Calculated properties

| crystal | space group | system | theory | remark | result | lab value |
|---|---|---|---|---|---|---|
| HgCdSTe | R3m | +1% equibiaxial strain in (0001) | rev-vdW-DF2 | - | min. optical phonon freq. at Γ (imag. as negative) 14.72 1/cm | - |
| fluorite-type americium dioxide | - | +2.25% equibiaxial strain in (001) | DFT-PBEsol | - | density 11.72 g cm⁻³; mean NN distance 2.331 Å; min. O–1NN distance 2.331 Å; distance from O to its farthest first-shell neighbor 2.331 Å; strain perpendicular to the (001) plane -1.449 % | unstrained AmO2 (Fm-3m): density 11.7 g/cm³ (printed as specific gravity) |
| AgAlOSe | P4/nmm | - | r2SCAN+rVV10 | - | density 6.264 g cm⁻³; mean NN distance 2.320 Å; lattice constant a 3.627 Å; unit-cell edge length c 9.262 Å; average of the 8 shortest interatomic distances from the Ag site 2.671 Å | - |
| Sr₂FeMoSe₆ | Fm3̄m | - | DFT-r2SCAN | - | net magnetization 0.6 Bohr magnetons per atom | - |
| CsKGe₂Sb₂ | P3m1 | - | DFT-PBEsol | without LO-TO splitting | highest-frequency Γ mode without LO–TO splitting 213 1/cm | - |
| In₅Ga₃As₅Sb₃ | R3m | +1.2% equibiaxial strain in (0001) | DFT-r2SCAN | - | strain energy 3.092 meV per atom; mean in-plane stress (negative in compression) 1.353 GPa | - |
| Ti₄Rh₄As₃P | Pm | - | PET-OMat-S (machine-learned potential) | - | bulk elastic modulus 180 GPa | - |
| Ti₅Ga₃ | Cmmm | - | DFT-r2SCAN | - | N(E) within ~0.2 eV of EF 0.849 states/eV per atom; Voigt–Reuss–Hill shear modulus 51.39 GPa; E_Hill 135.6 GPa; Poisson's ratio from the Hill-averaged bulk and shear moduli 0.320; polycrystalline longitudinal sound velocity 5.744 km/s; vt (polycrystal) 2.958 km/s | - |
| Hg₂SeTe | I4̄2m | - | Stillinger-Weber (force field) | - | E − E(P4̄m2 order, 33% unlike pairs) -1.133 meV per atom | - |
| NaLiZnS₂ | P3m1 | fixed NaLiZnSe₂ cell | DFT-HSE06 | - | mean NN distance 2.520 Å; average of the 4 shortest interatomic distances from the S site 2.479 Å | - |
| BaSr2Ti3O9 | P-3m1 | +1.6% uniaxial strain along [11-20] | mBJ | doubtful: the result may have an error that comes from the set-up or the analysis | CBM effective mass 0.79 mₑ | - |
| Y₃RhPd₂Ga₃ | P6̄2m | - | DFT (LDA) | - | N(E) within ~0.2 eV of EF 0.707 states/eV per atom | - |
| Ga₃AlNBi₃ | Pmm2 | - | DFT (LDA) | - | heat of formation 0.0 eV/atom | - |
| Be₃CdZn₃S₇ | R3m | - | PET-OMAD-S (machine-learned potential) | - | bulk elastic modulus 79 GPa | - |
| MnFe₅Ni₂ | P4₂/mmc | - | DFT-r2SCAN | - | computed electronic band gap 0.0 eV | - |
| RuCuAl₃ | I4mm | - | PET-OMat-S (machine-learned potential) | - | heat of formation -0.4 eV/atom | - |
| Ta2Ni7 | C2/m | - | SevenNet-l3i5 (machine-learned potential) | - | volume 12 Å3/atom | - |
| HfZn3Ga3 | R-3m | -1.5% biaxial strain in the (0001) plane | DFT-HSE06 | - | N(E) within ~0.2 eV of EF 0.212 states/eV per atom; strain energy 5.815 meV per atom; mean in-plane stress (negative in compression) -3.590 GPa | - |
| C₂As₂F₁₂N₂Te₄ | P2₁/c | - | r2SCAN+D3(BJ) | - | min. optical phonon freq. at Γ (imag. as negative) 19.18 1/cm | - |
| titanium monoselenide | Pnma | -3.6% equibiaxial strain in (001) | GAM | - | volume 17 Å3/atom | unstrained TiSe (Pnma): volume 17.56 Å³/atom (diffraction) |
| low-temperature monoclinic barium bismuthate | P2₁/c | under +3.6% shear between [010] and [100] | DFT-PBEsol | - | strain energy 3.524 meV per atom; σ_shear 1.878 GPa | - |
| Cd₂Ge₂PAs₃ | C2 | fixed Hg₂Ge₂PAs₃ cell | M06 | - | computed electronic band gap 1.2 eV | - |
| WTiS₂Se₂ | P3m1 | - | r2SCAN+D3(BJ) | - | N(E) within ~0.2 eV of EF 0.260 states/eV per atom | - |
| TiVIr₆ | P6̄m2 | - | DFT (LDA) | - | N(E) within ~0.2 eV of EF 0.634 states/eV per atom | - |